{"formula": "orthorhombic In2Te3", "sg": "Imm2, #44", "xc": "HSEsol", "high-frequency dielectric constant ε∞": 8.79}
{"formula": "tetragonal BiOBr", "xc": "revTPSS", "remark": "it relaxed far from the starting structure", "E_f [eV/atom]": -1.21, "measured": "formation enthalpy = -297 kJ/mol"}
{"formula": "rocksalt LaSb", "xc": "r2SCAN meta-GGA", "cell length a [Å]": 6.566, "measured": "a = 6.501 Å (diffraction)"}
{"formula": "GaN", "xc": "PBE0", "remark": "the highest polar mode's", "TO(Γ) frequency [cm⁻¹]": 559, "measured": "zone-centre TO phonon = 560 cm⁻¹ (E1)"}
{"formula": "Ta4AlC3 MAX phase", "xc": "r2SCAN meta-GGA", "volume per atom [Å³/atom]": 12.8, "measured": "volume = 12.64 Å³/atom (293 K, diffraction)"}
{"formula": "tetragonal AgInSe2", "xc": "BLYP", "E_f [eV/atom]": -0.48, "measured": "formation enthalpy = -241.8 kJ/mol"}
{"formula": "rhombohedral RbClO3", "sg": "R3m, #160", "xc": "B3LYP", "remark": "without LO-TO splitting", "highest-frequency Γ mode without LO–TO splitting [cm⁻¹]": 943}
{"formula": "monoclinic Ba2B6O9(OH)4", "sg": "P21, #4", "xc": "r2SCAN meta-GGA", "E_f [eV/atom]": -2.42}
{"formula": "rhombohedral WCl6", "sg": "R-3, #148", "xc": "optB88-vdW", "E_f [eV/atom]": -1.12, "measured": "formation enthalpy = -602.5 kJ/mol (298 K)"}
{"formula": "MgAgAs-type HfNiSn", "xc": "r2SCAN+D3", "single-crystal elastic constant C33 [GPa]": 274, "single-crystal elastic constant C44 [GPa]": 83.5, "single-crystal elastic constant C66 [GPa]": 83.5}
{"formula": "anosovite-type Ta3N5", "xc": "HSE06+D3", "calculated band gap [eV]": 2.26}
{"formula": "monoclinic FeTe2O5Br", "sg": "P21/c, #14", "xc": "revPBE+D3", "remark": "D3 may have made this false", "volume per atom [Å³/atom]": 16.7, "measured": "volume = 16.67 Å³/atom (291 K, diffraction)"}
{"formula": "D022 VNi3", "xc": "optB86b-vdW", "magnetic moment [μB per atom]": 0.00}
{"formula": "tetragonal InPS4", "sg": "I-4, #82", "xc": "PBE+D3", "cell length a [Å]": 5.595, "c-axis length [Å]": 9.085, "measured": "a = 5.6, c = 9.02 Å (structure determination)"}
{"formula": "Si", "xc": "r2SCANh", "Debye temperature [K]": 666, "measured": "Debye temperature = 645 K (compiled low-temperature limit)"}
{"formula": "orthorhombic IrSe2", "sg": "Pnma, #62", "case": "on the r2SCAN structure", "xc": "HSE06 hybrid DFT", "calculated band gap [eV]": 0.67, "measured": "optical gap = 1.0 eV (300 K, direct, approximate)"}
{"formula": "monoclinic Pb2VO2(SeO3)2Cl", "sg": "P21, #4", "xc": "DFT (PBEsol)", "E_f [eV/atom]": -1.39}
{"formula": "double perovskite La2MgTiO6", "xc": "PBE0", "E_f [eV/atom]": -3.43}
{"formula": "orthorhombic Rb4Ge(P2Se6)2", "sg": "Pca21, #29", "xc": "r2SCAN+rVV10", "cell length a [Å]": 14.108, "unit-cell edge length b [Å]": 7.304, "c-axis length [Å]": 24.288, "measured": "a = 14.188, b = 7.357, c = 24.291 Å (293 K, diffraction, on the paper's own axes)"}
{"formula": "alpha-SrAl2O4", "case": "on the r2SCAN structure", "xc": "r2SCAN0", "calculated band gap [eV]": 7.04, "measured": "band gap = 6.5 eV"}
{"formula": "BaNd2Ti3O10", "sg": "P21/m", "xc": "r2SCAN meta-GGA", "remark": "it relaxed far from the starting structure; of the electrons alone, at long wavelengths", "refr. index": 2.21, "linear birefringence": 0.0888}
{"formula": "tetragonal TlInTe2", "sg": "I4/mcm, #140", "xc": "revPBE", "E_f [eV/atom]": -0.39}
{"formula": "AuCd-type MoPt", "xc": "MS2", "E_f [eV/atom]": -0.38}
{"formula": "rocksalt LiCl", "sg": "Fm-3m, #225", "xc": "DFT (PBEsol)", "maximum phonon frequency at Γ with the non-analytical term correction [cm⁻¹]": 400, "LO(Γ) frequency [cm⁻¹]": 400, "measured": "zone-centre LO phonon = 398 cm⁻¹ (derived from TO frequency and measured dielectric constants, Lyddane-Sachs-Teller relation)"}